| crystal | space group | system | theory | remark | result | experiment |
|---|---|---|---|---|---|---|
| HgGa6Al | P4/mmm | at a pressure of 10 GPa | OFR2 | doubtful | DOS within ~0.2 eV of E_F 0.302 states/eV per atom | - |
| TiPt5P | P4/mmm | +2% biaxial strain in the (001) plane | PBEsol+DMFT | - | largest local d moment surviving at long times in the paramagnet 0.204 Bohr magnetons; largest instantaneous d-electron local moment 1.555 Bohr magnetons; QP mass enhancement 1.087 | - |
| TaCo2B | P21/c | - | r2SCAN | - | a 4.564 Å; lattice parameter b 6.321 Å; c lattice constant 6.221 Å; theoretical density 12.22 g cm⁻³; average distance from each atom to its closest neighbor 2.160 Å; ∠(a, c) of the conventional cell 110.3 deg | - |
| W3Mo4 | Fmm2 | at a pressure of 4 GPa | r2SCAN | - | cell volume per atom 15.6 Å3/atom | - |
| Rb2O | I41/amd | - | AM05 | - | cell volume per atom 28.5 Å3/atom | Rb2O (Fm-3m): volume 25.52 Å³/atom (diffraction) |
| Sc3In3TiSe8 | R-3m | - | HSE06 | - | calculated bandgap energy 0.00 eV | - |
| Gd4GeAsSe2 | P2/m | - | PET-OMat-S (machine-learned potential) | - | heat of formation -1.60 eV atom⁻¹ | - |
| BaYCrNiO5 | P4mm | - | r2SCAN | - | cell volume per atom 12.6 Å3/atom | - |
| Cs2KVBr6 | Fm-3m | fixed Cs2KVCl6 cell | AM05 | - | net spin moment 0.20 Bohr magnetons per atom | - |
| AgPS2 | P4mm | - | PBEsol | - | heat of formation -0.08 eV atom⁻¹ | - |
| UReB3 | P63/mmc | +1.6% axial strain in the [11-20] direction | MACE-MPA-0 (machine-learned potential) | - | cell volume per atom 11.6 Å3/atom | unstrained UReB3 (P63/mmc): volume 11.40 Å³/atom (diffraction) |
| ordered Y3Ag2Al0.5Ga0.5 | C2/m | (010) in-plane biaxial strain of +2.4% | PBEsol | - | DOS within ~0.4 eV of E_F 0.842 states/eV per atom; E_strain 9.069 meV per atom; half-trace of the in-plane stress tensor (compression negative) 2.498 GPa | - |
| PdGeS4 | P2/m | fixed PdGeSe4 cell | HSE06+D3(BJ) | - | calculated direct band gap 1.567 eV | - |
| Ti6NiAs2 | P-62m | - | PBEsol | - | DOS within ~0.2 eV of E_F 0.794 states/eV per atom | - |
| Cs2PdH6 | Fm-3m | on the lattice of Rb2PdH6 | PBEsol | - | calculated direct band gap 3.078 eV | - |
| Si2H2Cl4 | P21/c | at a pressure of 4 GPa | LDA | - | calculated bandgap energy 3.86 eV | - |
| SrCaIrAuIn4 | P1 | - | PET-MAD-S 1.6 (machine-learned potential) | - | cell volume per atom 23.9 Å3/atom | - |
| Sn4Ge2Se3Te3 | P2/m | (001) in-plane biaxial strain of -1% | LDA | - | calculated bandgap energy 0.00 eV | - |
| MgRuIrSn | F-43m | - | optB88-vdW | - | heat of formation -0.23 eV atom⁻¹ | - |
| LaH2I | R-3m | - | LDA | - | CBM effective mass 2.06 m_e | - |
| BaPbTi2O6 | Amm2 | - | revTPSS | - | heat of formation -2.76 eV atom⁻¹ | - |
| NbW4CrN6 | P-6m2 | ↑↓↑↓ spin stacking of (0001) planes | PBEsol | - | cell volume per atom 9.8 Å3/atom | - |
| ordered Cs0.5Na0.5Br | P4/nmm | - | HSE12s | - | calculated direct band gap 5.295 eV | - |
| Ru5Ni3 | Im-3m | - | PBEsol | doubtful: the cell is unstable against strain in DFT | C11 209.9 GPa; C12 326.4 GPa; C44 182.2 GPa | - |